Simulation summary

r2SCAN meta-GGA gives Pd5InP (space group P4/mmm) a phonon-limited resistivity at 300 K of 12.7 μΩ cm. DFT-LDA predicts that BeCaSe2 (space group I-42d) has a mean electron mass of 1.02 m_e. DFT (PBEsol) gives distrontium divanadate (space group C2/m) a volume of 16.2 Å³/atom. In experiments on Sr2V2O7 (P41), the volume is 14.50 Å³/atom (diffraction). HSE06 hybrid DFT predicts that Co2ZrP2 (space group I4/mmm) has a density of states within about 0.2 eV of the Fermi level of 0.229 states/eV per atom, a spin polarisation near the Fermi level of -24.17 % and a largest spin moment on one atom of 0.907 μB. DFT (PBEsol) predicts that ZnAu3Sc2Mg2 (space group P-4m2) has a volume of 17.8 Å³/atom. PET-OMat-S (machine-learned potential) predicts that V2B3 (space group Cmcm) (+1% uniaxial strain along [100]) has a volume of 8.4 Å³/atom. In experiments on unstrained V2B3 (Cmcm), the volume is 8.41 Å³/atom (diffraction). HSE06 hybrid DFT gives ScInAl2N4 (space group P-4m2) a computed smallest direct gap of 3.215 eV. DFT (PBEsol) gives Ru2Sc3Mg (space group P4/mmm) a lowest optical phonon at the zone centre (negative if imaginary) of 84.43 cm⁻¹. PET-MAD-S 1.6 (machine-learned potential) gives B5N2As3 (space group Imm2) a lowest optical phonon at the zone centre (negative if imaginary) of 156.8 cm⁻¹. DD-RSH-CAM predicts that ZnCdHg2Te4 (space group I-4) has a computed smallest direct gap of 0.887 eV. HSE06 hybrid DFT predicts that GeSi2 (space group I41/amd) (+1% uniaxial strain along [100]) has a computed band gap of 0.98 eV. HSE06 hybrid DFT gives Sn2Ge3 (space group Imm2) a computed band gap of 0.00 eV.